Formula & Symmetry & System & Functional & Remark & Result & observed \\
\hline
intermetallic MgZrRhIn & F$\bar{4}$3m & - & rSCAN & - & formation energy -0.46 eV/atom & - \\
TaNb2SiC4 & P3m1 & - & PET-OMat-S (machine-learned potential) & - & elastic constant C44 33.55 GPa; Poisson's ratio (Hill average) 0.367; longitudinal speed of sound in a polycrystal 6.218 km/s; transverse speed of sound in a polycrystal 2.854 km/s; elastic Debye temperature 402.7 K & - \\
BaNi3 & R-3m & -2% uniaxial strain along [0001] & WC & - & density of states within about 0.2 eV of the Fermi level 0.938 states/eV per atom; mean Fermi velocity 2.723 10⁵ m/s & - \\
molybdenum phosphide (MoP) & P$\bar{6}$m2 & - & HISS & - & density of states within about 0.2 eV of the Fermi level 0.270 states/eV per atom; mean Fermi velocity 8.314 10⁵ m/s & - \\
Sn2GeSi & Pmm2 & -0.75% biaxial strain in the (001) plane & DFT (LDA) & - & volume 26.2 Å³/atom & - \\
yttrium aluminum oxide (YAlO$_{3}$) & R32 & - & DFT (r2SCAN) & doubtful & hole mass (harmonic mean over directions) 1.710 m_e & - \\
SnHgLi$_{2}$SeTe$_{3}$ & Cm & under uniaxial strain of +0.8% in the [010] direction & DFT (r2SCAN) & - & volume 31.3 Å³/atom & - \\
NbSe & P-6m2 & - & DFT (r2SCAN) & - & formation energy -0.68 eV/atom & - \\
TaRu3B & Pm-3m & - & MS1 & - & formation energy -0.30 eV/atom & - \\
gallium scandium aluminum nitride (GaSc$_{2}$Al$_{3}$N$_{6}$) & P3m1 & - & DFT (r2SCAN) & without LO-TO splitting & highest zone-center phonon frequency 784 cm-1 & - \\
SiN$_{2}$ & Pa$\bar{3}$ & under uniaxial strain of +2% in the [111] direction & DFT (r2SCAN) & - & lattice constant a 4.466 Å; density 4.185 g/cm³; mean distance to the nearest neighbour 1.618 Å; shortest distance from N to its first shell of neighbours 1.475 Å; longest distance from N to its first shell of neighbours 1.484 Å; mean transverse strain -0.140 % & unstrained SiN2 (Pa-3): a = 4.437 Å \\
LaCuSnS3 & P21/m & +2% biaxial strain in the (001) plane, other dimensions held & vdW-DF-cx & - & computed band gap 1.32 eV & - \\
intermetallic WRuCo$_{2}$ & P4/mmm & - & BEEF-vdW & - & computed band gap 0.00 eV & - \\
CsK2I3 & P-3m1 & constrained to the RbK2I3 lattice & optB88-vdW & - & computed smallest direct gap 3.899 eV & - \\
In$_{3}$P$_{2}$As & I$\bar{4}$m2 & - & DFT (LDA) & - & lowest optical phonon at the zone centre (negative if imaginary) 54.78 cm⁻¹ & - \\
V$_{3}$HfCN$_{3}$ & Amm2 & - & SevenNet-l3i5 (machine-learned potential) & without LO-TO splitting & highest zone-center phonon frequency 737 cm-1 & - \\